Within HSE06@PBE, a slab cut parallel to the (001) plane of lithium bromide (LiBr) (about 14 Å thick) is found to have an ionization energy of 7.37 eV.
A vanadium atom occupying a Nb lattice site in niobium pyrophosphate (NbP2O7) (Pa-3, no. 205) (1 in 4) was studied in PBEsol, where its a-axis length equals 8.300 Å, its ⟨d⟩ from the doped site to its 6 NNs equals 2.000 Å and its atomic volume change ΔΩ/Ω0 equals -1.911 %.
Within PW91, ScGa3O6 (scandium gallium oxide) (R3, no. 146) is found to have a V/N of 10.6 Å3/atom.
Within SevenNet-l3i5 (machine-learned potential), intermetallic MoNi(110) surface (P4/mmm, no. 123) (11.1 Å film) is found to have an E_surf of 2.16 J m⁻².
In experiments on Au (Fm-3m), the volume is 16.88 Å³/atom (293 K, diffraction). fcc gold was studied in PET-MAD-S 1.6 (machine-learned potential), where its V/N equals 17.8 Å3/atom.
Within PET-MAD-S 1.6 (machine-learned potential), ordered Ba0.5Sr0.5FI (R-3m, no. 166) is found to have a formation energy of -2.94 eV per atom.
intermetallic AlCu(11-20) surface (P-6m2, no. 187) (5.5 Å film) was studied in EAM (force field), where its E_surf equals 1.42 J m⁻².
WAu3 (Fm-3m) was studied in PBE, where its formation energy equals 0.53 eV per atom.